Compound, Space group, System, Method, Remark, Volume [Å³/atom], observed
CoNiSi4, Pmmn, -3% biaxial strain in the (100) plane, r2SCAN, -, 12, -
LiCa2AgCl6, R3, at 0.5 GPa, N12, -, 24, -
MoRu2Ni, P4/mmm, +1.6% uniaxial strain along [100], SevenNet-l3i5 (machine-learned potential), -, 14, -
beta-iron disilicide, -, at 6 GPa, HSE06, -, 12, FeSi2 (Cmce) at ambient pressure: volume = 12.54 Å³/atom (diffraction)
KMg2BO3F2, R32, -, SevenNet-l3i5 (machine-learned potential), -, 17, -
InAlSb2, P-4m2, at 2 GPa, r2SCAN, -, 31, -
Sc4TiCd5, P4/mmm, -0.5% biaxial strain in the (110) plane, PBEsol, -, 20, -
Y3Cr5O12, Ia-3d, -, SevenNet-0 (machine-learned potential), -, 12, -
Sc2H2ClBr3, P3m1, -, PET-MAD-S 1.6+D3(BJ) (machine-learned potential), -, 19, -
MnAu5, Amm2, -, PBEsol, not the ground state, 17, -
Ti2FeCu, P4/mmm, -, MACE-MPA-0 (machine-learned potential), -, 14, -
CdTiN2, Pna21, -, PET-OMat-S (machine-learned potential), -, 14, -